DFT results

Q: What does GGA-PBE give for S$_{2}$Sb$_{2}$SnTe$_{2}$ (I-4m2)?
A: The cell volume per atom is 28.9 Å^3/atom.

As measured, unstrained F2Pb (CaF2 type, Fm-3m) has a band gap of 5.0 eV (approximate).
Q: What does GW (G0W0 from PBE) give for F$_{2}$Pb (Fm-3m) (under biaxial strain of +1.5% in the (111) plane)?
A: The computed E$_{g}$ (direct) is 6.545 eV.

Task: estimate the r²SCAN result for ordered W$_{0.75}$Mo$_{0.25}$O$_{3}$ (Cm) (uniaxially strained by +2.4% along [100]).
Answer: cell volume per atom 14.1 Å^3/atom

Task: estimate the GGA-PBEsol result for MoPt2Si3 (Pmc21).
Answer: electronic density of states near the Fermi level (within about 0.4 eV) 0.210 states/eV per atom

Task: estimate the PET-OMAD-S (machine-learned potential) result for Nb$_{3}$NiZn (I4mm) (uniaxially strained by -0.8% along [100]).
Answer: cell volume per atom 15.4 Å^3/atom

Q: What does MACE-MPA-0 (machine-learned potential) give for an atomically thin sheet of CuO$_{2}$Sn?
A: The heat of formation is -0.97 eV per atom.

Q: What does GGA-PBEsol give for Nb$_{2}$P$_{3}$Ta (I4/mmm) (8 GPa)?
A: The electronic density of states near the Fermi level (within about 0.2 eV) is 0.705 states/eV per atom.

Task: estimate the GW (G0W0 from PBE) result for ordered Sc$_{0.5}$In$_{0.5}$N (R-3m) (under biaxial strain of +1.6% in the (0001) plane).
Answer: computed energy gap 2.78 eV

Task: estimate the LDA result for Na3As-type Na$_{3}$Sb.
Answer: arithmetic mean of the Voigt and Reuss shear moduli 14.49 GPa, VRH Young's modulus 35.96 GPa, elastic stiffness coefficient c$_{11}$ 49.71 GPa, elastic stiffness coefficient c$_{12}$ 17.20 GPa and elastic stiffness coefficient c$_{13}$ 5.10 GPa

Q: What does GGA-PBEsol give for BaPbHf2O6 (P4/mmm) (+4.5% shear strain between [110] and [001])?
A: The conduction-band effective mass is 0.86 m₀.

Q: What does GGA-PBE give for H$_{6}$MgTl$_{2}$Zn (Fm-3m) (remark: doubtful: it includes the strain energy of another functional's geometry)?
A: The heat of formation is 0.20 eV per atom.

Q: What does optB88-vdW give for ordered W$_{0.5}$Mo$_{0.5}$Si$_{2}$ (Cmme) (under biaxial strain of +2% in the (010) plane)?
A: The electronic density of states near the Fermi level (within about 0.4 eV) is 0.131 states/eV per atom, the elastic strain energy is 15.12 meV atom⁻¹ and the avg. in-plane stress (+ = tension) is 8.492 GPa.

Q: What does GGA-PBEsol give for AlAs$_{5}$BiGa$_{5}$ (P3m1)?
A: The cell volume per atom is 24.1 Å^3/atom.

Task: estimate the vdW-DF result for BaO$_{6}$SrZr$_{2}$ (Fm-3m) (4 GPa).
Answer: hole eff. mass (directional harmonic avg.) 1.232 m₀

Task: estimate the r²SCAN result for PtCu3 (Pm-3m) (remark: without LO-TO splitting).
Answer: highest-frequency Γ mode without LO–TO splitting 232 cm-1

Task: estimate the MACE-MPA-0 (machine-learned potential) result for AuGaAsCl (I212121).
Answer: cell volume per atom 28.5 Å^3/atom

Q: What does HSE06@PBE give for GeO$_{2}$Zn (Cmc2$_{1}$)?
A: The computed E$_{g}$ (direct) is 2.960 eV.

Task: estimate the LDA result for Al$_{2}$Mg (Fd-3m) (under biaxial strain of +1.5% in the (001) plane).
Answer: electronic density of states near the Fermi level (within about 0.2 eV) 0.355 states/eV per atom

Q: What does PET-OMat-S+D3(BJ) (machine-learned potential) give for MoS$_{2}$Se$_{2}$W (P3m1) (under biaxial strain of -3.6% in the (0001) plane)?
A: The cell volume per atom is 17.6 Å^3/atom.

In the lab, GeTe (Fm-3m) shows a volume of 27.27 Å³/atom (diffraction).
Task: estimate the r²SCAN result for α-GeTe (R3m).
Answer: cell volume per atom 27.9 Å^3/atom

Q: What does GGA-PBEsol give for Al$_{2}$NP (P3m1)?
A: The cell volume per atom is 14.9 Å^3/atom.

Measurements on In0.5Ga0.5P (alloy, F-43m) find a band gap of 1.9 eV (295 K).
Task: estimate the GW (G0W0 from PBE) result for ordered In$_{0.5}$Ga$_{0.5}$P (P3m1).
Answer: computed E$_{g}$ (direct) 1.266 eV

Q: What does GGA-PBE give for Al$_{2}$BNiTa$_{3}$ (Fd-3m)?
A: The heat of formation is -0.53 eV per atom.

Task: estimate the LDA result for MoSi$_{6}$W$_{2}$ (C222).
Answer: maximum distance from Si to its first-shell neighbors 2.662 angstrom

Task: estimate the GGA-PBEsol result for C$_{3}$Ge$_{5}$ (Cm) (under biaxial strain of +1.5% in the (001) plane).
Answer: electronic density of states near the Fermi level (within about 0.2 eV) 0.120 states/eV per atom and avg. in-plane stress (+ = tension) 3.116 GPa

Experiment gives unstrained AlCu (C2/m) a volume of 14.03 Å³/atom (diffraction).
Task: estimate the GGA-PBE result for AlCu (P4/mmm) (under biaxial strain of -1% in the (110) plane).
Answer: cell volume per atom 13.3 Å^3/atom

Q: What does HSE06@PBE give for ordered Ge$_{0.5}$Si$_{0.5}$O$_{2}$ (Fmmm) (4 GPa)?
A: The computed E$_{g}$ (direct) is 6.391 eV.

Q: What does GGA-PBEsol give for O$_{3}$SiZn (R32) (uniaxial strain ∥ [0001]: -3%, transverse dimensions constant)?
A: The elastic strain energy is 11.52 meV atom⁻¹ and the uniaxial stress (+ tensile, − compressive) is -13.55 GPa.

Task: estimate the GGA-PBEsol result for Au$_{2}$O$_{2}$Se (I4/mmm) (remark: doubtful).
Answer: electronic density of states near the Fermi level (within about 0.2 eV) 0.808 states/eV per atom

Q: What does GGA-PBE give for MnFeCr4S8 (F-43m) (remark: not the ground state; doubtful: the average over energy may be far from the value at the Fermi level itself, and can even change the other way)?
A: The electronic density of states near the Fermi level (within about 0.4 eV) is 0.420 states/eV per atom and the near-E$_{F}$ spin polarization is -23.17 %.

Q: What does r²SCAN give for CuSe (F-43m)?
A: The electronic density of states near the Fermi level (within about 0.2 eV) is 0.796 states/eV per atom, the mean Fermi speed is 5.348 10⁵ m/s, the arithmetic mean of the Voigt and Reuss shear moduli is 11.50 GPa, the VRH Young's modulus is 32.86 GPa, the elastic stiffness coefficient c$_{11}$ is 84.54 GPa and the elastic stiffness coefficient c$_{12}$ is 73.09 GPa.

Task: estimate the PBE+U result for AgF$_{6}$NiRh (P4$_{2}$nm).
Answer: heat of formation -1.83 eV per atom